CuZnO2 in P-4m2 by MACE-MPA-0 (machine-learned potential) (remark: without LO-TO splitting) → highest optical phonon frequency at Γ 460 1/cm
SrAuAs in P63/mmc, +1.5% biaxial strain in the (10-10) plane by DFT-PBE → strain energy per atom 3.420 meV/atom, average in-plane stress (σ_xx + σ_yy)/2 (tensile > 0) 1.446 GPa
PbCd5S2Se4 in Cm, uniaxial [010] strain of -1.5% by PBE0 → calculated direct band gap 2.839 eV
Hf3ZrS8 in P-3m1 by r²SCAN+rVV10 → m_e* 0.71 mₑ
IrWO5 in Amm2 by DFT-PBE → density of states N(E) averaged over approximately E_F ± 0.2 eV 0.261 states/eV per atom, largest on-site spin moment 0.000 μB
Mn5Co3 in Im-3m by DFT (LDA) (remark: doubtful) → total magnetic moment per atom 1.67 Bohr magnetons per atom
PbNiBO4 in Ccc2 by PBE+U → total magnetic moment per atom 0.30 Bohr magnetons per atom
ordered PbS0.5Te0.5 in Pmm2, ε_biax = +3% in the (100) plane by MACE-MPA-0 (machine-learned potential) → cell volume per atom 33.8 A^3/atom
Bi2VAsO8 in I-4, ε_biax = +0.8% in the (110) plane by DFT-PBE (remark: doubtful) → orientationally averaged effective hole mass (harmonic average) 1.148 mₑ
tin monoxide in Fm-3m by WC (remark: doubtful: it includes the strain energy of another functional's geometry) → relative energy vs. the P4/nmm polymorph 446.8 meV/atom
TiSnS4 in I-4m2, under 4.5 GPa by DFT-PBE → a-axis lattice constant 4.905 angstrom, c-axis length 11.26 angstrom, crystal density 3.615 g/cc, mean nearest-neighbor separation 2.410 angstrom, distance from sulfur to the closest atom in its first coordination shell 2.339 angstrom, distance from S to its farthest first-shell neighbor 2.498 angstrom
Li2AgAl3O6 in C2/m by SevenNet-l3i5 (machine-learned potential) → E_f -2.34 eV per atom
orthorhombic LaScO3 in Pnma, +3% uniaxial strain along [001] by DFT (LDA) → calculated direct band gap 3.772 eV [measured: unstrained LaScO3 (Pnma): band gap = 6.0 eV (onset of optical conductivity)]
tungsten diselenide in P63/mmc, with the lattice vectors of WS2 by HSE06@PBE → calculated band gap 1.06 eV [measured: unstrained WSe2 (layer-type, P63/mmc): band gap = 1.2 eV]
Hf5NbC3N3 in P3m1, +1% biaxial strain in the (0001) plane, other dimensions held by DFT-PBE → mean nearest-neighbor separation 2.289 angstrom, distance from nitrogen to the closest atom in its first coordination shell 2.290 angstrom, distance from N to its farthest first-shell neighbor 2.333 angstrom
SnGePCl, nanosheet, ε_biax = +2.25% in plane by DFT-PBEsol → calculated band gap 1.17 eV